Computed values

tetragonal ZnIr<sub>2</sub>B<sub>2</sub> in I4/mmm, No. 139 by GGA-PBE → volume 11 Å³ per atom [experiment: volume 11.08 Å³/atom (diffraction)]
monoclinic GaIn<sub>3</sub>Te<sub>2</sub>Se<sub>2</sub> in C2, No. 5, -1.6% [001] uniaxial strain by r²SCAN → energy relative to the unstrained cell 1.228 meV/atom, uniaxial stress, positive in tension -0.784 GPa
tetragonal MnHfSr<sub>2</sub>O<sub>6</sub> in P4/mmm, No. 123, in the Sr<sub>2</sub>HfTiO<sub>6</sub> lattice by GGA-PBE → mean distance to the nearest neighbour 2.133 Å, mean distance from the Mn site to its 6 nearest neighbours 1.985 Å
monoclinic Ni<sub>3</sub>CoGe<sub>4</sub> in Pm, No. 6, -3% [001] uniaxial strain by LDA → density of states within about 0.2 eV of the Fermi level 0.342 states/eV per atom
hexagonal HfC in P6<sub>3</sub>/mmc, No. 194, starting prototype: NiAs by r²SCAN → bulk modulus 225 GPa [experiment: HfC (Fm-3m): bulk modulus 242 GPa (room-temperature experiment of Brown et al. 1966)]
rutile HfO<sub>2</sub> by r²SCAN → bulk modulus 235 GPa [experiment: HfO2 (PbCl2 type, Pnma): bulk modulus 340 GPa]
tetragonal Mg<sub>2</sub>AuNi in P4/mmm, No. 123, (110) plane strained biaxially by -0.5% by GGA-PBE → density of states within about 0.2 eV of the Fermi level 0.452 states/eV per atom, mean Fermi velocity 6.757 10⁵ m/s, energy relative to the unstrained cell 0.031 meV/atom, mean in-plane stress, positive in tension -0.195 GPa
orthorhombic VNbO<sub>4</sub> in Pmn2<sub>1</sub>, No. 31 by GGA-PBE → density of states within about 0.4 eV of the Fermi level 0.437 states/eV per atom, spin polarisation near the Fermi level 69.20 %, largest spin moment on one atom 1.667 μB
FeCoNi2 in R-3m, -0.5% biaxial strain in the (0001) plane by SevenNet-l3i5 (machine-learned potential) → volume 11 Å³ per atom
orthorhombic Ga<sub>6</sub>Fe<sub>3</sub>Nb<sub>2</sub>Hf in Immm, No. 71 by GGA-PBE → volume 15 Å³ per atom
monoclinic HfGe<sub>2</sub>SiO<sub>8</sub> in Pm, No. 6, (001) plane strained biaxially by -0.8% by r2SCANh (remark: doubtful: it includes the strain energy of another functional's geometry) → energy relative to the unstrained cell -0.323 meV/atom
monoclinic GeHf<sub>2</sub>N<sub>4</sub> in Pm, No. 6 by GGA-PBE → energy of formation -0.9 eV per atom
orthorhombic InGaN<sub>2</sub> in Pmc2<sub>1</sub>, No. 26 by SevenNet-l3i5 (machine-learned potential) → energy of formation -0.2 eV per atom
hexagonal Co<sub>6</sub>MoAl in P-6m2, No. 187, (11-20) plane strained biaxially by +1.6% by GGA-PBE → strain normal to the (11-20) plane -1.304 %
orthorhombic TaAlLiP<sub>3</sub> in Ama2, No. 40 by PET-MAD-S 1.6 (machine-learned potential) → volume 20 Å³ per atom
tetragonal Fe<sub>2</sub>In<sub>2</sub>CSe in P4mm, No. 99 by LDA (remark: doubtful: it includes the strain energy of another functional's geometry) → energy of formation 0.1 eV per atom
trigonal Y<sub>2</sub>Ge<sub>2</sub>O<sub>5</sub> in P-3m1, No. 164 by PW91 → calculated smallest direct gap 0.923 eV
MgZnO2 in P4/mmm, -2.25% biaxial strain in the (100) plane, other dimensions held by GGA-PBE → mean distance to the nearest neighbour 2.097 Å, shortest distance from Zn to its first shell of neighbours 2.097 Å, longest distance from Zn to its first shell of neighbours 2.126 Å
orthorhombic SnCuAg<sub>2</sub> in Pmn2<sub>1</sub>, No. 31 by PBE+SOC → density of states within about 0.2 eV of the Fermi level 0.257 states/eV per atom
trigonal Al<sub>2</sub>GaP<sub>3</sub> in P3m1, No. 156 by PET-OMAD-S (machine-learned potential) → volume 20 Å³ per atom
orthorhombic ZnEuSi in Immm, No. 71, (100) plane strained biaxially by +0.8% by GGA-PBEsol → volume 21 Å³ per atom [experiment: unstrained ZnEuSi (P63/mmc): volume 23.02 Å³/atom (diffraction)]
cubic NbYBa<sub>2</sub>O<sub>6</sub> in Fm-3m, No. 225 by BLYP → volume 16 Å³ per atom [experiment: volume 14.99 Å³/atom (diffraction)]
La6HgInC2 in P4/mmm by GGA-PBEsol → density of states within about 0.2 eV of the Fermi level 0.980 states/eV per atom
K3SbTe4 in I-43m by GGA-PBE → mean electron mass 0.43 electron masses
tetragonal InMn<sub>2</sub>LiTe<sub>4</sub> in I-42m, No. 121 by GGA-PBE → mean electron mass 0.80 electron masses
monoclinic Sc<sub>3</sub>InO<sub>6</sub> in Cm, No. 8 by rSCAN → calculated smallest direct gap 4.377 eV
inverse spinel Fe<sub>3</sub>O<sub>4</sub>, under uniaxial strain of +2.4% in the [111] direction, other dimensions fixed by GGA-PBE (remark: not the ground state) → mean distance to the nearest neighbour 1.992 Å, shortest distance from Fe to its first shell of neighbours 1.950 Å, longest distance from Fe to its first shell of neighbours 2.094 Å
Mg3ZnO4 in Pm-3m by r²SCAN → calculated smallest direct gap 3.893 eV
monoclinic Mg<sub>3</sub>GeO<sub>4</sub> in C2/m, No. 12 by HSE06@PBE → calculated band gap 2.8 eV
cubic CaF<sub>2</sub>, under uniaxial strain of +1.5% in the [110] direction, other dimensions fixed by GGA-PBE → lowest optical phonon at the zone centre (negative if imaginary) 220.9 cm⁻¹
GeZrO3 in Pm-3m by GGA-PBE → shear modulus (Hill average) 67.85 GPa, Young's modulus (Hill average) 178.2 GPa, elastic constant C11 310.4 GPa, elastic constant C12 82.90 GPa, elastic constant C44 47.36 GPa
hexagonal AlB<sub>2</sub>Sb<sub>3</sub> in P-6m2, No. 187 by LDA → density of states within about 0.4 eV of the Fermi level 0.334 states/eV per atom